First-principles data

Calculations on SnMo₂O₈ in P3̄m1, No. 164 with r2SCAN+rVV10 yield an E_f of -1.99 eV per atom.
Calculations on LiV2F6 in P42/mnm with DFT-r2SCAN yield a D(EF) of 0.31 per eV per atom.
With DFT-PBEsol, we obtain for Cs4SrCl6 in R-3c (compare: mixture) a V0 (PBEsol) of 37.03 Å³ per atom and an E_form at the PBEsol level of -2.186 eV per atom.
With DFT-HSE06, we obtain for ScSeBr in P3m1, No. 156 a calculated band gap of 3.10 eV.
Calculations on RbMg₂AlSe₄ in Ama2, No. 40 with HSEsol yield an E_f of -1.29 eV per atom.
Calculations on GeS₂ in Fdd2, No. 43 with HSEsol yield a calculated band gap of 3.63 eV. When GeS2 (amorphous) is measured, the optical gap is 3.07 eV (298 K, Tauc gap).
With DFT-r2SCAN, we obtain for GdZr₂B₆ in P6/mmm, No. 191 an E_f of -0.90 eV per atom.
Calculations on TiFe in Cmmm, No. 65 with DFT-PBE yield an E_f of -0.35 eV per atom. Measurements on TiFe (Pm-3m) find a formation enthalpy of -45 kJ/mol (298 K, solution calorimetry in liquid Al).
Calculations on SrMoO₃ in P1̄, No. 2 with r2SCAN+U yield a density ρ of 5.99 g/cm^3 and an energy relative to competing phases of -37 meV per atom. Experiment gives SrMoO3 (perovskite, Pm-3m) a density of 6.12 g/cm³ (from unit-cell volume).
Calculations on Rb₂MnCl₆ in Fm3̄m, No. 225 with r2SCAN+U+rVV10 yield a mean atomic volume of 25.8 Å³ per atom. As measured, it has a volume of 26.45 Å³/atom (diffraction).
Calculations on CoO(OH)·H₂O in P1, No. 1 with r2SCAN+rVV10 yield an E_f of -1.15 eV per atom. Measurements on Co(OH)3 (phase not stated) find a formation enthalpy of -1.096 eV/atom (298 K).
With DFT-r2SCAN, we obtain for GdW₂N₄ in Pmm2, No. 25 a largest atomic magnetic moment of 6.86 μB, a volume magnetization μ0M of 0.93 T, a magnitude of the spin polarization at the Fermi level of 14 % and an energy by which FM order is favored over the best competing order of 1 meV per magnetic atom.